DFT results

We ran LDA on Fe2P-type Pt2Ge and found that its calculated electronic band gap is 0.0 eV.
When Ir3 Ni2 Ru1 [P3m1, no. 156] is calculated with PBE, the calculated electronic band gap is 0.0 eV.
Experimentally, SnSSe (alloy, P-3m1) has a band gap of 1.59 eV (nanostructure, diffuse reflectance). We ran HSE06 on Janus SnSSe [P3m1, no. 156] and found that its calculated electronic band gap is 1.4 eV.
As measured, Cd0.5Zn0.5S0.5Se0.5 (wurtzite, P63mc) has a band gap of 2.45 eV (film, 300 K, optical transmission). When CdZnSSe [P3m1] is calculated with HSE06, the calculated electronic band gap is 1.7 eV.
We ran LDA on Ca2 O6 Sc1 V1 [I4/m, no. 87] (+1% isotropic strain within the (001) plane) and found that its calculated electronic band gap is 1.6 eV.
When a two-dimensional crystal of ordered W0.5Mo0.5S3 is calculated with HSEsol, the calculated electronic band gap is 0.0 eV.
Experimentally, InP (P63mc) has a band gap of 1.42 eV (nanostructure, 300 K, photoluminescence). We ran GW (G0W0@PBE) on wurtzite InP [P63mc] and found that its calculated electronic band gap is 1.1 eV.
Experimentally, ZnO (F-43m) has a band gap of 3.27 eV (zinc blende). We ran HSE06@PBE on zincblende ZnO and found that its calculated electronic band gap is 2.4 eV.
We ran vdW-DF-C09 on Bi1 O3 Ru1 [R3c, no. 161] and found that its calculated electronic band gap is 0.0 eV.
When Hf1 O7 Ti1 Y2 [Cm, no. 8] (-3% isotropic strain within the (010) plane) is calculated with GW (G0W0@PBE), the calculated electronic band gap is 6.0 eV.
We ran LAK on Co1 Ge1 Ni1 Si1 [P21, no. 4] and found that its calculated electronic band gap is 0.0 eV.
We ran PBE on PbHfN2 [P3m1] (on the lattice of PbTiN2) and found that its calculated electronic band gap is 0.6 eV.
We ran PBEsol on O4 Ti1 V1 [Pc, no. 7] and found that its calculated electronic band gap is 0.0 eV.
We ran HSE06 on Ga2 La1 O6 Y1 [P4/mmm, no. 123] and found that its calculated electronic band gap is 4.4 eV.
In experiments on unstrained SnO2 (rutile, P42/mnm), the band gap is 3.8 eV (powder, UV-vis-NIR diffuse reflectance). When rutile SnO2 [P42/mnm, no. 136] (+1% isotropic strain within the (001) plane) is calculated with LDA, the calculated electronic band gap is 1.0 eV.
We ran HSE06@PBE on As1 In3 P2 [Cm, no. 8] and found that its calculated electronic band gap is 0.9 eV.